Simulation summary

formula  symmetry  case  experiment  functional  remark  theoretical min. direct gap [eV]
cubic Ba₂SrSO₆  No. 225  at 3 gigapascals  -  DFT (r2SCAN)  -  4.500
Ca4Cu4SbAs3  I4mm  -  -  hybrid DFT (HSE06)  doubtful  0.309
rhombohedral Al₂PSb  No. 160  at 2 gigapascals  -  hybrid DFT (HSE06)  -  1.248
wolframite-type ScNbO4  P2/c  -  band gap = 4.8 eV (monoclinic wolframite-type, powder, UV-vis diffuse reflectance)  HSEsol+SOC  -  5.134
Ca2CdZnSe4  R3m  -  -  DD-r2SCANH  -  2.765
orthorhombic tungsten trioxide  No. 57  +1.5% [100] uniaxial strain, lateral dimensions fixed  unstrained WO3 (P21/c): smallest direct gap = 3.5 eV (direct optical gap, photoelectrochemical)  HISS+SOC  -  3.245
orthorhombic selenium dioxide  No. 26  -  -  B1WC  -  5.375
rhombohedral Al₅P₃Sb₂  No. 160  -  -  hybrid DFT (HSE06)  -  1.318
orthorhombic Cu₂SnS₂Te  No. 44  at 12 gigapascals  -  hybrid DFT (HSE06)  -  1.318
B8 barium oxide  -  -2.4% uniaxial deformation along [1-100]  unstrained BaO (NaCl type, Fm-3m): smallest direct gap = 3.98 eV (single crystal, 2 K, direct gap at X point)  SCAN  -  2.899
monoclinic CaC₂N₂Se₂  No. 15  +1.2% uniaxial deformation along [010]  -  r2SCAN0  -  5.160
LaMoN3  Pmc21  +1.6% uniaxial strain along [010], other dimensions held  -  DD-RSH-CAM+SOC  -  2.205